Simulation summary

Task: estimate the DFT-r2SCAN result for a Sn atom occupying an In lattice site (Sn$_{In}$) in rhombohedral InAlO$_3$ in No. 155 (25% Sn substitution).
Answer: unit cell dimension a 5.220 Å, c lattice constant 13.64 Å, mean dopant–neighbour distance over the 6 closest atoms 2.221 Å and change in average atomic volume 1.583 %

Q: What does DFT-PBEsol give for a Hf atom occupying a Zr lattice site (Hf$_{Zr}$) in rhombohedral Zr$_3$C$_2$ in No. 167 (16.7% Hf substitution)?
A: The unit cell dimension a is 5.687 Å, the c lattice constant is 16.02 Å, the mean dopant–neighbour distance over the 4 closest atoms is 2.288 Å and the change in average atomic volume is -0.765 %.

Q: What does DFT-PBE give for Cs2PdCl4 in P4/mmm?
A: The unit cell dimension a is 7.584 Å and the c lattice constant is 4.740 Å.
Experimentally, Cs2PdCl4 (P4/mmm) has a = 7.416, c = 4.679 Å (diffraction).

Q: What does DFT-PBE give for a Fe atom occupying a Ga lattice site (Fe$_{Ga}$) in orthorhombic ordered Ga$_{0.5}$Al$_{0.5}$N in No. 26 (1 out of 8)?
A: The unit cell dimension a is 3.174 Å, the unit-cell parameter b is 5.491 Å, the c lattice constant is 5.142 Å, the mean dopant–neighbour distance over the 4 closest atoms is 1.981 Å and the change in average atomic volume is 0.094 %.

Task: estimate the DFT (LDA) result for orthorhombic LiSrSb in No. 62.
Answer: unit cell dimension a 7.860 Å, unit-cell parameter b 4.740 Å, c lattice constant 8.252 Å, mass per unit volume 4.673 g/cm³, average nearest-neighbor distance 2.938 Å and closest atom–atom distance 2.796 Å
In experiments on it, a = 8.044, b = 4.816, c = 8.455 Å (diffraction, on the paper's own axes).

Task: estimate the DFT-PBEsol result for a Sb atom occupying a Mg lattice site (Sb$_{Mg}$) (site 1 of 3) in monoclinic Mg$_3$PAs in No. 6 (1 out of 18).
Answer: unit cell dimension a 4.295 Å, unit-cell parameter b 4.369 Å, c lattice constant 6.192 Å, mean dopant–neighbour distance over the 4 closest atoms 2.779 Å and change in average atomic volume 2.180 %

Task: estimate the DFT-PBE result for a Cu atom occupying a Ni lattice site (Cu$_{Ni}$) in rhombohedral NiS in No. 166 (1 out of 14).
Answer: unit cell dimension a 3.360 Å, c lattice constant 8.240 Å, mean dopant–neighbour distance over the 6 closest atoms 2.473 Å and change in average atomic volume 0.625 %

Task: estimate the DFT-PBE result for antiferrodistortive SrTiO$_3$.
Answer: unit cell dimension a 5.555 Å, c lattice constant 7.893 Å, mass per unit volume 5.003 g/cm³, average nearest-neighbor distance 2.111 Å and average distance from Sr to its 12 nearest neighbors 2.784 Å
Measurements on it find a = 5.507, c = 7.796 Å (50 K). Measurements on SrTiO3 (Pm-3m) find a density of 5.123 g/cm³ (298 K).

Q: What does DFT-PBEsol give for a W atom occupying a Mo lattice site (W$_{Mo}$) (next to 1 Mo, 4 Si, 6 Ta and 4 Zr) in orthorhombic Zr$_3$Ta$_3$Mo$_2$Si$_4$ in No. 38 (1 out of 4)?
A: The unit cell dimension a is 5.105 Å, the unit-cell parameter b is 8.668 Å, the c lattice constant is 8.861 Å, the mean dopant–neighbour distance over the 15 closest atoms is 3.019 Å and the change in average atomic volume is -0.059 %.

Task: estimate the DFT-PBEsol result for Al3PSb2 in I-4m2.
Answer: unit cell dimension a 4.194 Å and c lattice constant 17.79 Å

Task: estimate the r2SCAN+D3(BJ) result for an I atom occupying a Se lattice site (I$_{Se}$) (next to 3 Hf) in trigonal HfSnSe$_4$ in No. 164 (1 out of 16).
Answer: unit cell dimension a 3.793 Å, c lattice constant 12.59 Å, mean dopant–neighbour distance over the 3 closest atoms 2.960 Å and change in average atomic volume 1.570 %

Task: estimate the DFT-r2SCAN result for a Sn atom occupying an Al lattice site (Sn$_{Al}$) (site 1 of 7) in rhombohedral Al$_7$P$_2$As$_5$ in No. 160 (1 out of 21).
Answer: unit cell dimension a 3.994 Å, c lattice constant 68.34 Å, mean dopant–neighbour distance over the 4 closest atoms 2.631 Å and change in average atomic volume 1.447 %